DFT results

PdAgO2 (Pmmm) (-2% biaxial strain in the (001) plane) was studied in HSE, where its density of states within about 0.2 eV of the Fermi energy equals 0.229 states/eV per atom, its average Fermi velocity equals 4.728 10⁵ m/s, its energy difference ΔE with respect to the unstrained lattice equals 6.388 meV/atom and its average in-plane normal stress (+ tensile, − compressive) equals -3.789 GPa.

Within r²SCAN, CuZnAl<sub>4</sub> (I4<sub>1</sub>/amd) is found to have an enthalpy of formation of -0.10 eV atom⁻¹.

BaSnSSe (Pmm2) was studied in GGA-PBEsol (remark: without LO-TO splitting), where its highest optical phonon frequency at Γ equals 215 cm-1.

half-Heusler ZrPtPb (on the lattice of ZrPtSn) was studied in HSEsol, where its calculated minimum direct energy gap equals 2.096 eV.

Pb<sub>2</sub>SnSe<sub>2</sub>Te (P-3m1) was studied in rev-vdW-DF2, where its average volume per atom equals 31.6 Å³ per atom.

Within r²SCAN, Y<sub>3</sub>Ru<sub>2</sub>Au (P4/mmm) (+3% uniaxial strain along [100]) (remark: without LO-TO splitting) is found to have a highest optical phonon frequency at Γ of 215 cm-1.

CsCl-type AuMg (+2.25% biaxial strain in the (001) plane, other dimensions held) was studied in AM05, where its calculated bandgap equals 0.00 eV.

Within AM05, MgNi<sub>2</sub>Al (Fm-3m) is found to have a calculated bandgap of 0.00 eV.

AgCdAlS<sub>3</sub> (Cm) was studied in SevenNet-0 (machine-learned potential), where its minimum optical phonon frequency ω<sub>min</sub> at the Γ point (imaginary modes negative) equals 43.64 cm-1.

CsRb<sub>2</sub>MgBr<sub>5</sub> (Immm) (+1.5% biaxial strain in the (100) plane, other dimensions held) was studied in DD-r²SCANH+SOC, where its calculated minimum direct energy gap equals 6.773 eV.

tantalum arsenide (Immm) was studied in SevenNet-l3i5 (machine-learned potential), where its average volume per atom equals 17.7 Å³ per atom.

Hf<sub>2</sub>N<sub>2</sub>S (P-3m1) (at 4 GPa) was studied in r²SCAN, where its calculated bandgap equals 1.19 eV.

YAgSSe (Cmm2) was studied in HSE (remark: doubtful: it includes the strain energy of another functional's geometry), where its structural energy difference relative to the P21 form equals 0.62 meV/atom.

K<sub>3</sub>MgCoBiO<sub>6</sub> (C2) was studied in PBEsol+DMFT, where its maximum PM-phase persistent d-shell moment equals 2.887 μB and its largest unscreened (instantaneous) d-shell local moment equals 2.910 μB.

Within GGA-PBEsol, AlB2-type TiB2 (P6/mmm) (remark: doubtful) is found to have a c-axis unscreened plasma energy of 3.364 eV.

ScCdPt<sub>4</sub> (F-43m) was studied in r²SCAN, where its crystallographic density D<sub>x</sub> equals 14.93 g cm⁻³, its average nearest-neighbor distance ⟨d<sub>NN</sub>⟩ equals 2.789 Å, its a equals 7.473 Å and its mean distance d<sub>avg</sub> of the 6 nearest atoms from the Pt site equals 2.642 Å.

Within HSE06+BSE, MgCdS2 (P-4m2) is found to have a n at 589 nm including e–h interaction of 2.444.

Within r²SCAN+rVV10, NiSi2 (Fm-3m) (+1% biaxial strain in the (001) plane) is found to have a density of states within about 0.2 eV of the Fermi energy of 0.273 states/eV per atom, an average Fermi velocity of 6.592 10⁵ m/s, a ħω_p (directional average) of 5.320 eV, an ab-plane unscreened plasma frequency of 5.370 eV, a c-axis unscreened plasma energy of 5.220 eV and a bulk resistivity × MFP, directional mean of 14.01 10⁻¹⁶ Ω m². Experimentally, unstrained NiSi2 (Fm-3m) has a plasma energy of 4.6 eV (Drude fit to optical constants). Experimentally, unstrained NiSi2 (Fm-3m) has a plasma energy of 4.6 eV.

Sc<sub>4</sub>AlGaN<sub>2</sub> (P-6m2) was studied in PET-OMat-S (machine-learned potential), where its c<sub>44</sub> equals 64.70 GPa, its Hill-averaged Poisson ratio equals 0.227, its aggregate compressional wave velocity V<sub>P</sub> equals 6.840 km/s, its transverse acoustic velocity v<sub>T</sub> in polycrystalline form equals 4.065 km/s and its Debye temperature from elastic wave velocities equals 530.5 K.

Within DD-r²SCANH, cinnabar (HgS) (P3221) (+3% biaxial strain in the (0001) plane) is found to have a calculated minimum direct energy gap of 2.656 eV. When unstrained HgS (P3121) is measured, the band gap is 2.0 eV (red form).

TiZnBi (I4/mmm) (+1.8% shear strain between [110] and [001]) was studied in GGA-PBEsol, where its minimum optical phonon frequency ω<sub>min</sub> at the Γ point (imaginary modes negative) equals 66.44 cm-1.

Al<sub>3</sub>PAs<sub>2</sub> (P6<sub>3</sub>mc) was studied in LAK, where its reciprocal of the direction-averaged inverse hole effective mass equals 0.375 m_0.

TiOsCoGa (F-43m) was studied in AM05, where its density of states within about 0.2 eV of the Fermi energy equals 0.253 states/eV per atom and its average Fermi velocity equals 2.213 10⁵ m/s.

YScCdAg (F-43m) was studied in r²SCAN, where its crystallographic density D<sub>x</sub> equals 6.398 g cm⁻³, its average nearest-neighbor distance ⟨d<sub>NN</sub>⟩ equals 3.102 Å, its a equals 7.164 Å and its mean distance d<sub>avg</sub> of the 8 nearest atoms from the Cd site equals 3.102 Å.

Within revM11, Mg<sub>3</sub>CdSe<sub>4</sub> (Cm) is found to have a calculated bandgap of 7.56 eV.

Within HSE, BaPdAlSi2 (I-4m2) (remark: doubtful: it includes the strain energy of another functional's geometry) is found to have an enthalpy of formation of -0.58 eV atom⁻¹.

Ti<sub>4</sub>InO<sub>2</sub>S (P-6m2) was studied in HSE, where its calculated bandgap equals 0.00 eV.

4H-tin disulfide (P6<sub>3</sub>mc) (+2.25% shear strain between [1-100] and [0001]) was studied in PET-OMat-S+D3(BJ) (machine-learned potential), where its energy difference ΔE with respect to the unstrained lattice equals 0.273 meV/atom and its shear stress τ equals 0.180 GPa.

stannite Cu<sub>2</sub>CdSiTe<sub>4</sub> (I-42m) was studied in vdW-DF-C09, where its calculated minimum direct energy gap equals 0.299 eV.

Within HSE, Lu<sub>2</sub>Hf<sub>2</sub>O<sub>5</sub>Se<sub>2</sub> (I4/mmm) (on the lattice of La2Hf2O5Se2) is found to have a calculated bandgap of 3.16 eV.

TaW<sub>2</sub>MoP<sub>4</sub> (Amm2) was studied in r²SCAN, where its enthalpy of formation equals -0.65 eV atom⁻¹.

BaSrAu (P2/m) was studied in GGA-PBEsol (remark: doubtful), where its Ba<sub>2</sub>Au–Sr<sub>2</sub>Au mixing energy (P-3m1 endmembers as reference) equals 1.571 meV/atom.